1. MoSi (space group P4/nmm): r²SCAN density 7.40 g/cm³, energy above competing phases 57 meV/atom, cohesive energy 5.52 eV/atom, states at Fermi level 0.30 per eV per atom
2. Ni4GeB (space group C2/c): r²SCAN volume 10 Å³ per atom
3. HfTiAl (space group P-3m1), (11-20) surface: r²SCAN (remark: on (11−20), with the saddle 0.66 eV below the gas) barrier to splitting gaseous H2O in r2SCAN 0.00 eV
4. TaGe (space group Pnma): r²SCAN shear modulus 54 GPa, Young's modulus 148 GPa
5. Ti3ZnO (space group Cmcm): r2SCAN+rVV10 elongation of the equilibrium shape 1.04, flatness of the equilibrium shape 1.03, share of the equilibrium shape on its main form of face 28 %, mean surface energy of the equilibrium shape 2.27 J/m², formation energy of a 5 nm particle -1.097 eV per atom, sphericity of the equilibrium shape 0.95
6. half-Heusler ScNiBi, neutral vacancy on the nickel sublattice, nickel-rich environment: r²SCAN defect formation energy 0.7 eV
7. Ca2CdN2 (space group I4/mmm): r2SCANh net moment 0.0 μB per atom
8. Mn4Fe3Al2(111) (space group P-1): r²SCAN work function 4.5 eV
9. Zr3C2N (space group P-3m1): LDA energy of formation -1.4 eV per atom
10. YSb3Se6 (space group P2_1/m): r²SCAN net moment 0.0 μB per atom
11. Co2Be(101) (space group I4/mmm): r²SCAN work function 4.6 eV
12. Cu7Ag(110) (space group Fm-3m): r²SCAN surface energy 1.6 J/m²
13. L10 NiPt (space group P4/mmm): r²SCAN density 15.94 g/cm³, energy above competing phases -21 meV/atom, states at Fermi level 1.00 per eV per atom
14. W17O47 (space group P2/m): r²SCAN (remark: the magnetic order is undecided) net moment 0.0 μB per atom
15. MgZn2Te3 (space group Cc), substitutional indium impurity at the magnesium site: the study of a defect in HSE06 (with r2SCAN+rVV10's lattice and size correction) defect's donor level by HSE06, below the conduction-band bottom 0.52 eV, defect's acceptor level by HSE06, above the valence-band top 2.06 eV, defect's deepest level by HSE06, from the nearer band edge 0.52 eV
16. Zr3N4 (space group Pnma): r2SCAN+rVV10 volume 12 Å³ per atom [expt.: Zr3N4 (I-43d): volume 10.94 Å³/atom (diffraction)]